DFT results

RPA run on tetragonal indium in #139, on the r2SCAN structure finished: bulk modulus = 44 GPa [experiment: bulk modulus 41 GPa (298 K)]
HSE06+D3 run on MnGa4 in Im-3m finished: lattice constant a = 5.561 Å [experiment: a = 5.596 Å (cubic PtHg4 type, 300 K, powder X-ray diffraction)]
HSE06+D3 run on hexagonal Bi2Ge3O9 in #176 finished: isotropic shear modulus = 36.4 GPa, isotropic Young's modulus = 88.9 GPa, isotropic Poisson's ratio = 0.220, elastic constant C11 = 115 GPa, elastic constant C12 = 17.5 GPa, elastic constant C13 = 33.1 GPa
B3LYP run on Fe7C3 in Pnma (remark: it relaxed far from the starting structure) finished: formation energy = 0.38 eV per atom
r2SCAN-L run on antifluorite Na2S in Fm-3m finished: volume = 22.5 Å³ per atom [experiment: volume 23.39 Å³/atom (diffraction)]
PBE run on CeIn3 in Pm-3m finished: spin moment of Ce = 0.79 μB [experiment: ordered moment 0.48 μB (for Ce, neutron diffraction)]
MS2 run on defect chalcopyrite ZnGa2Se4 in I-4 finished: lattice constant a = 5.551 Å, lattice constant c = 10.926 Å [experiment: a = 5.496, c = 10.99 Å (defect chalcopyrite, 298 K, structure assignment uncertain)]
B3LYP run on melilite-type dicalcium magnesium disilicate finished: formation energy = -3.24 eV per atom [experiment: formation enthalpy -3866 kJ/mol, or -3.339 eV/atom (molten-borate solution calorimetry)]
RPBE run on Cu3CdTi4O12 in Im-3 finished: electronic permittivity = 10.4
r2SCAN+D4 run on scandium aluminate perovskite in #62 finished: formation energy = -3.63 eV per atom
LAK run on orthorhombic silver palladium oxide Ag2PdO2 in #71 finished: volume = 14.7 Å³ per atom [experiment: volume 13.56 Å³/atom (diffraction)]
optB88-vdW run on HoCoO3 in Pnma finished: volume = 10.3 Å³ per atom [experiment: volume 10.27 Å³/atom (diffraction)]
PBEsol run on beta-potassium borohydride finished: lattice constant c = 6.517 Å [experiment: a = 4.684, c = 6.571 Å (low-temperature tetragonal, below 197 K)]
rev-vdW-DF2 run on Tl2Cu2SnS4 in Ibam finished: lattice constant a = 5.308 Å, lattice constant b = 11.421 Å, lattice constant c = 13.530 Å [experiment: a = 5.379, b = 11.268, c = 13.413 Å (175 K, diffraction, on the paper's own axes)]
r²SCAN run on cubic lanthanum hexaboride in #221 finished: formation energy = -0.63 eV per atom [experiment: formation enthalpy -400 kJ/mol, or -0.592 eV/atom (cubic hexaboride)]
rVV10 run on trigonal cesium bismuth bromide in #164 finished: formation energy = -1.27 eV per atom